DFT results

Compound & Space group & Case & Method & Remark & Result & measured \\
\hline
AlB2-type BaGa2 & P6/mmm & - & vdW-DF-C09 & - & density of states within about 0.4 eV of the Fermi level 0.573 states/eV per atom & - \\
cubic V (vanadium) & Im-3m & Ti_V, 3.12% Ti & HSE06 & - & density of states within about 0.4 eV of the Fermi level 1.273 states/eV per atom & - \\
orthorhombic SnSO & Imma & - & MACE-MPA-0 (machine-learned potential) & - & formation energy -0.92 eV/atom & - \\
tetragonal FeGe2 (iron digermanide) & P42/mnm & - & HSE06 & doubtful & theoretical widest gap near the Fermi level 0.558 eV; theoretical gap between filled and empty levels 0.558 eV & FeGe2 (I4/mcm): band gap = 0 eV (metallic, no gap) \\
Pt3Ni & Pmmm & (110) surface, 6.6 Å film & HSE12 & - & density of states within about 0.2 eV of the Fermi level 0.272 states/eV per atom; spin polarisation near the Fermi level -33.75 %; largest spin moment on one atom 1.645 μB & - \\
monoclinic Sc2Al3Ge2(100) & C2/m & 14.4 Å film & HISS & - & theoretical band gap 0.00 eV & - \\
NbPdGe & Pnma & - & PBEsol & - & density of states within about 0.4 eV of the Fermi level 0.597 states/eV per atom & - \\
MnFe & P-6m2 & Mo substituting for Fe, 1 in 18 & r2SCAN & - & substitution energy 0.30 eV & - \\
monoclinic Cs2CaZn2Se4 & C2/m & - & PBEsol & - & formation energy -1.20 eV/atom & - \\
tetragonal La2Rh3CuGa4 & P-4m2 & - & PET-MAD-S 1.6 (machine-learned potential) & - & elastic constant C44 20.65 GPa; Poisson's ratio (Hill average) 0.417 & - \\
tetragonal LiBaBi(100) & P4/nmm & 12.4 Å film & HISS & - & theoretical band gap 1.33 eV & - \\
PrOI & Cmme & - & r2SCAN+D3(BJ) & - & largest spin moment on one atom 1.913 μB & - \\
monoclinic Sc3Ta2NbC6(010) & C2/m & 14.3 Å film & HSEsol+SOC & doubtful: it includes the strain energy of another functional's geometry & surface energy 3.53 J/m2 & - \\
cubic TaRuFeAl & F-43m & Mn_Fe, 1 in 8 & PBEsol+DMFT & - & largest lasting moment of a d shell in the paramagnet 0.613 μB; largest instantaneous moment of a d shell 1.892 μB & - \\
hexagonal Zn2Mo3O8 & P63mc & W_Zn (4-fold site), 1 in 4 & vdW-DF-C09 & doubtful: it includes the strain energy of another functional's geometry & substitution energy 1.57 eV & - \\
MgCu2In & - & (110)-oriented film, about 11 Å thick, with Au for the outermost Cu & PBEsol & - & mean distance to the nearest neighbour 2.700 Å; height between the outermost atoms 9.699 Å; distance from a replaced site to the nearest atom of the rest of the film 2.694 Å & - \\
orthorhombic ZnGaNO & Pmc21 & - & DD-r2SCANH & - & theoretical widest gap near the Fermi level 3.030 eV; theoretical gap between filled and empty levels 3.030 eV & - \\
orthorhombic Ta2NbW3Mo6 & Immm & - & r2SCAN+SOC & - & density of states within about 0.4 eV of the Fermi level 0.452 states/eV per atom & - \\
Ca4In2O & I41/amd & (110) surface, 8.6 Å film & r2SCAN+D3(BJ) & - & density of states within about 0.2 eV of the Fermi level 0.407 states/eV per atom & - \\
V3SnO8 & P1 & Cr substituting for V (site 3 of 3), 1 in 9 & r2SCAN+rVV10 & - & net spin moment of the cell 10 μB; largest spin moment on one atom 2.500 μB & - \\
cubic Mo6IrCu & Pm-3 & Pt_Cu, 1 in 4 & SevenNet-0 (machine-learned potential) & - & substitution energy -1.24 eV & - \\
tetragonal BaRhPtIn2(100) & P4/nmm & 4.6 Å film & r2SCAN+SOC & doubtful: it includes the strain energy of another functional's geometry & surface energy 0.82 J/m2 & - \\
monoclinic Nb4Ru5Co(010) & C2/m & 8.4 Å film & r2SCAN & - & theoretical band gap 0.00 eV & - \\
cubic TiNb(110) & Pm-3m & 13.7 Å film & HSE06 & - & work function 4.65 eV & - \\
cadmoselite (cadmium selenide) & - & (10-10) surface, 14.9 Å film & vdW-DF2 & - & ionization potential 5.96 eV & CdSe (wurtzite, P63mc): ionisation energy = 6.62 eV (photothreshold) \\
hexagonal perovskite barium nickelate(11-20) & - & 8.4 Å film & r2SCAN+rVV10 & - & ionization potential 5.22 eV & - \\
rhombohedral Pb4SO7 & R3 & - & PBEsol & doubtful: the average over energy may be far from the value at the Fermi level itself, and can even change the other way & density of states within about 0.4 eV of the Fermi level 0.462 states/eV per atom & - \\
monoclinic IrBi2O6 & Pc & Sn_Bi (site 2 of 2), 12.5% Sn & r2SCAN & doubtful: the cells may differ in a second way, such as a distortion that only some of them made, so their differences needn't come from the stated change & change in volume per atom -2.091 % & - \\
hexagonal ScPt2Sn & P63/mmc & neutral Pt_i, 32-atom cell & HSE06 & - & density of states within about 0.4 eV of the Fermi level 0.304 states/eV per atom & - \\
α-arsenic telluride & C2/m & Mo_As (6-fold site), 12.5% Mo & PBEsol+DMFT & - & largest lasting moment of a d shell in the paramagnet 2.612 μB; largest instantaneous moment of a d shell 2.930 μB & - \\
tetragonal CaMg6VO8 & P4/mmm & neutral Va_O (next to 5 Mg and 1 V), 32-atom cell & HSE06 & - & theoretical gap between filled and empty levels 2.778 eV; net spin moment of the cell 5.999 μB; largest spin moment on one atom 2.615 μB & - \\
beta-beryllium oxide & - & - & r2SCAN & - & median energy of the optical transitions 15.12 eV & - \\